{"compound": "MgTiGeO5", "space_group": "Amm2", "system": "Cu substituting for Mg (site 2 of 2), 1 in 6", "method": "PBE0", "remark": "doubtful", "calculated largest energy gap near the Fermi level [eV]": 4.405}
{"compound": "BeZn2S3", "space_group": "P3m1", "method": "PBEsol", "effective mass of electrons [m₀]": 0.22}
{"compound": "Rh2O3(II)-type In2O3", "measured": "In2O3 (cubic, Ia-3): formation enthalpy -1.919 eV/atom (298.15 K)", "method": "MACE-MPA-0+D3(BJ) (machine-learned potential)", "heat of formation [eV atom⁻¹]": -1.79}
{"compound": "CoNiSi4", "space_group": "P4/mmm", "system": "neutral Co vacancy, under -1% of biaxial strain in the (001) plane, 24-atom cell", "method": "PBEsol", "density of states N(E) averaged over approximately EF ± 0.4 eV [states/eV per atom]": 0.229}
{"compound": "Ge2 O6 Ti1", "space_group": "C2, monoclinic", "system": "(0 0 1) face, 17.6 Å film", "method": "PBE", "specific surface energy [J m⁻²]": 0.43}
{"compound": "Pt2CdZn", "system": "(110) film, about 8 Å thick, with In for the outermost Cd", "method": "PBEsol", "work function [eV]": 4.67}
{"compound": "beta-CoAl", "system": "(1 1 0) face, 6.0 Å film", "method": "LDA", "density of states N(E) averaged over approximately EF ± 0.2 eV [states/eV per atom]": 0.946}
{"compound": "Bi1 Mn1 O6 Ru2", "space_group": "R3, rhombohedral", "method": "PBEsol", "ρ [g/cm^3]": 8.280, "mean nearest-neighbour (NN) spacing [Å]": 2.004, "lattice parameter a [Å]": 5.258, "unit-cell parameter c [Å]": 14.12, "average distance from Ru to its 3 nearest neighbors [Å]": 2.029}
{"compound": "Mo1 Pt2 Si3", "space_group": "Pmc21, orthorhombic", "system": "Sb substituting for Si (next to 1 Mo, 5 Pt and 2 Si), 1 in 12", "method": "r²SCAN+SOC", "density of states N(E) averaged over approximately EF ± 0.4 eV [states/eV per atom]": 0.223}
{"compound": "WMo2", "space_group": "Fmmm", "system": "(010) surface, 4.4 Å film", "method": "rev-vdW-DF2", "remark": "doubtful: it includes the strain energy of another functional's geometry", "specific surface energy [J m⁻²]": 3.15}
{"compound": "η-AuSn4", "space_group": "Ccce, orthorhombic", "system": "(0 0 1) face, 6.7 Å film", "method": "PBE", "remark": "doubtful", "density of states N(E) averaged over approximately EF ± 0.2 eV [states/eV per atom]": 0.554}
{"compound": "ordered Mg0.75Zn0.25O", "space_group": "P3m1, trigonal", "system": "Au substituting for Zn, 1 in 4", "method": "mBJ", "total spin magnetic moment of the cell [μ_B]": 1, "largest atomic spin magnetic moment [μ_B]": 0.346}
{"compound": "zinc-blende GaSb", "system": "(1 1 0) face, 4.3 Å film", "measured": "ionisation energy 4.91 eV ((110) face)", "method": "PBEsol", "ionization potential [eV]": 4.83}
{"compound": "rutile IrO2", "system": "P substituting for O, 1 in 16", "method": "SevenNet-l3i5 (machine-learned potential)", "substitution energy E_sub [eV]": 2.49}
{"compound": "Fe2 Ni1 Pt1", "space_group": "Pmmm, orthorhombic", "method": "PBEsol", "heat of formation [eV atom⁻¹]": -0.13}
{"compound": "Ag1 Bi1 S2", "space_group": "R-3m, rhombohedral", "measured": "a = 4.07, c = 19.06 Å (β, matildite)", "method": "PBE", "lattice parameter a [Å]": 4.047, "unit-cell parameter c [Å]": 19.07}
{"compound": "Ge5Si3", "space_group": "P3m1", "system": "neutral O interstitial, 48-atom cell", "method": "PBEsol", "greatest distance moved by any host atom [Å]": 0.595}
{"compound": "Pt2SSe2Te", "space_group": "Cm", "system": "(010) surface, 7.6 Å film", "method": "PBE", "mean nearest-neighbour (NN) spacing [Å]": 2.453, "film thickness t from the outermost nuclear positions [Å]": 6.182, "minimum interatomic distance [Å]": 2.350}
{"compound": "Se2 Te2 Ti1 Zr1", "space_group": "Pm, monoclinic", "method": "PBE+D3(BJ)", "calculated band gap Eg [eV]": 0.00}
{"compound": "C2 Mo1 Si1", "space_group": "P-4m2, tetragonal", "method": "LDA", "density of states N(E) averaged over approximately EF ± 0.4 eV [states/eV per atom]": 0.633}
{"compound": "O2 Pb1 Sn1", "space_group": "P4/nmm, tetragonal", "system": "2D form, 1 layer", "method": "MACE-MPA-0+D3(BJ) (machine-learned potential)", "cleavage energy [J m⁻²]": 0.43}
{"compound": "Mg1 Te3 Zn2", "space_group": "P3m1, trigonal", "method": "PBEsol", "calculated band gap Eg [eV]": 1.30}
{"compound": "Ge3 Si2 Sn1", "space_group": "I-4m2, tetragonal", "system": "(1 0 0) face, 6.1 Å film, hydrogen-capped", "method": "HSE06@PBE", "calculated minimum direct band gap [eV]": 1.699}
{"compound": "Co1 Fe2 Ni3", "space_group": "C2, monoclinic", "method": "PET-OMat-S (machine-learned potential)", "min. optical phonon freq. at Γ (imag. as negative) [cm^-1]": 134.1}